Simulation summary

Y₂GaInN₄ (I-4m2) by AM05 → hole mass (harmonic mean over directions) 0.850 m_e
HfNb₂Mo₃N₆ (P3m1) by PET-MAD-S 1.6 (machine-learned potential) (remark: without LO-TO splitting) → highest zone-center phonon frequency 552 cm-1
InAgO (P4/mmm) by MACE-MPA-0 (machine-learned potential) → volume 17.3 Å³/atom
hexagonal ZnSe by HSE06@PBE → calculated band gap 2.33 eV; vs observed: band gap 2.8 eV (wurtzite)
Ga2Al2SbAs3 (R3m) by PET-MAD-S 1.6 (machine-learned potential) → shear modulus (Hill average) 37.54 GPa, Young's modulus (Hill average) 93.85 GPa, elastic constant C11 117.9 GPa, elastic constant C12 37.67 GPa, elastic constant C13 30.68 GPa, elastic constant C33 129.2 GPa
ZrOSe (P2₁3) by HSE06 hybrid DFT → calculated band gap 2.95 eV
NbIr₃ (Pm-3m) by MACE-MPA-0 (machine-learned potential) → bulk modulus 375 GPa
MgInB₂C₂ (Pmm2) by PET-OMat-S (machine-learned potential) → volume 12.0 Å³/atom
Fe (Im-3m) by DFT (PBEsol) → density of states within about 0.2 eV of the Fermi level 0.929 states/eV per atom, mean Fermi velocity 4.367 10⁵ m/s, spin polarisation near the Fermi level 39.90 %, largest spin moment on one atom 2.036 μB; vs observed: ordered moment 2.2 μB (for Fe, by neutron scattering)
Mg2ZnS3 (P3m1) by DFT (PBE) → volume 22.1 Å³/atom
In₅C₃N (P6₃mc) by PET-OMat-S (machine-learned potential) → lowest optical phonon at the zone centre (negative if imaginary) 31.22 cm⁻¹
TiSi2O6 (C222), +0.75% biaxial strain in the (001) plane by DFT (PBEsol) (remark: doubtful) → mean electron effective mass 3.13 m_e
PdPt₂Ni₉ (Cmmm) by DFT (PBE) → density of states within about 0.4 eV of the Fermi level 1.506 states/eV per atom, spin polarisation near the Fermi level -59.58 %, largest spin moment on one atom 0.728 μB
Ge7C (P3m1) by DFT (PBE) (remark: doubtful) → density of states within about 0.4 eV of the Fermi level 0.120 states/eV per atom
CaMg (Pm-3m) by DFT (PBEsol) → formation energy -0.09 eV/atom
PdCo3 (Cmmm) by TPSS (remark: doubtful: it includes the strain energy of another functional's geometry) → formation energy 0.11 eV/atom
In₃Al₃As₃Bi₂Sb (Cm) by MACE-MPA-0 (machine-learned potential) → bulk modulus 41 GPa
FeCoPt₂B₄ (Pm), -1.6% biaxial strain in the (100) plane by MACE-MPA-0 (machine-learned potential) (remark: doubtful: it relaxed to a cell whose proportions differ from the given one's by over 8%) → volume 9.6 Å³/atom
GaAlP₂ (R3m) by GFN1-xTB (tight binding) → lowest optical phonon at the zone centre (negative if imaginary) 82.46 cm⁻¹
SnGeSi₂O₈ (C2) by r2SCAN meta-GGA → volume 15.1 Å³/atom
La₂LuScO₆ (Pm) by DFT (PBEsol) → lattice constant a 6.225 Å, lattice constant b 4.010 Å, lattice constant c 6.621 Å, density 6.172 g/cm³, mean distance to the nearest neighbour 2.128 Å, β of the conventional cell 104.8 °
Ga₂AlAs₂Bi (I-4m2), on the lattice of Ga2AlAs2Sb by DFT (PBE) → mean distance to the nearest neighbour 2.525 Å, mean distance from the Bi site to its 4 nearest neighbours 2.680 Å
LaLuAl₂O₆ (R32), +3% biaxial strain in the (0001) plane, other dimensions held by DFT (PBE) → calculated smallest direct gap 4.606 eV
TaRuIrCo (Pmmm), +1.6% uniaxial strain along [100] by DFT-LDA → density of states within about 0.2 eV of the Fermi level 0.810 states/eV per atom, mean Fermi velocity 4.180 10⁵ m/s, energy relative to the unstrained cell 2.674 meV/atom, uniaxial stress, positive in tension 4.172 GPa